Calculated properties

DFT-r2SCAN predicts that a Ra substitutional on Cs (Ra_Cs) in Cs2NaFeBr6 (I4/mmm) (1 out of 6) (remark: not the ground state; doubtful: the cell's symmetry or starting geometry may have kept it from a lower structure) has a calculated largest gap near E_F of 1.019 eV and a calculated energy gap between occupied and unoccupied states of 0.000 eV.
rSCAN predicts that K2Li4AsSb (Pmm2) has a calculated largest gap near E_F of 1.091 eV and a calculated energy gap between occupied and unoccupied states of 1.091 eV.
r2SCAN+rVV10 predicts that a Ca substitutional on La (Ca_La) in orthorhombic LaInO3 (Pnma) (1 out of 8) (remark: doubtful: the moment doesn't fit the electron count, so bands are partly filled on this k-mesh) has a calculated largest gap near E_F of 3.521 eV and a calculated energy gap between occupied and unoccupied states of 0.000 eV.
r2SCAN+D3(BJ)-ATM gives a Na substitutional on Ge (Na_Ge) (site 1 of 3) in CaGe2O5 (P-1) (1 out of 8) (remark: doubtful) a calculated largest gap near E_F of 2.456 eV.
HSE03 gives CuSiO3 (Pmma) (remark: not the ground state; doubtful) a calculated largest gap near E_F of 3.471 eV. Experimentally, CuSiO3 (dehydrated dioptase, R-3) has a band gap of 3.52 eV (powder, 300 K, UV-VIS reflectance).
DFT-HSE06 predicts that Pb substituting for In (site 1 of 4) in In4Ga4P7As (Cm) (1 in 12) has a calculated largest gap near E_F of 1.160 eV and a calculated energy gap between occupied and unoccupied states of 0.000 eV.
CAM-B3LYP gives a neutral Tl-on-Al antisite defect (Tl_Al) in NaTl2AlF6 (Fm-3m) (supercell size: 40 atoms) a calculated largest gap near E_F of 7.635 eV and a calculated energy gap between occupied and unoccupied states of 7.635 eV.
DFT (LDA) predicts that a neutral Ga vacancy in Ga2Al3Sb5 (I-4m2) (30-atom cell) has a calculated largest gap near E_F of 0.593 eV and a calculated energy gap between occupied and unoccupied states of 0.000 eV.
DFT-HSE06 gives a neutral Li interstitial defect (Li_i) in Cd2HfSnO6 (R3) (supercell size: 30 atoms) a calculated largest gap near E_F of 3.185 eV and a calculated energy gap between occupied and unoccupied states of 0.000 eV.
DFT-PBEsol predicts that a Cd substitutional on Ag (Cd_Ag) in Ag2GeS3 (Cmc21) (8.33% Cd doping) has a calculated largest gap near E_F of 0.236 eV and a calculated energy gap between occupied and unoccupied states of 0.000 eV. Experimentally, undoped Ag2GeS3 (Cmc21) has a band gap of 1.98 eV (optical absorption edge).
DFT-HSE06 gives Cs2SrSn2Se4 (C2/m) a calculated largest gap near E_F of 1.224 eV and a calculated energy gap between occupied and unoccupied states of 1.224 eV.
HSE12s gives a Sb substitutional on S (Sb_S) in KHS (Cmcm) (1 out of 8) a calculated largest gap near E_F of 1.730 eV, a calculated energy gap between occupied and unoccupied states of 1.006 eV, a net magnetic moment of the simulation cell (spin only) of 1 μ_B and a maximum site-projected spin moment of 0.535 μ_B.
DFT-HSE06 gives a neutral H interstitial in W2VReS8 (Imm2) (24-atom cell) a calculated largest gap near E_F of 0.670 eV and a calculated energy gap between occupied and unoccupied states of 0.000 eV.
DFT-r2SCAN gives As substituting for Te in Ga4SnSb2Te (I-42m) (1 in 4) a calculated largest gap near E_F of 0.402 eV and a calculated energy gap between occupied and unoccupied states of 0.000 eV.
DFT-r2SCAN predicts that Ba3Ti2SnO9 (Cmm2) has a calculated largest gap near E_F of 2.880 eV and a calculated energy gap between occupied and unoccupied states of 2.880 eV.
HISS gives a C substitutional on Se (C_Se) (3-fold site) in laitakarite (Bi4Se3) (1 out of 12) a calculated largest gap near E_F of 0.257 eV and a calculated energy gap between occupied and unoccupied states of 0.000 eV.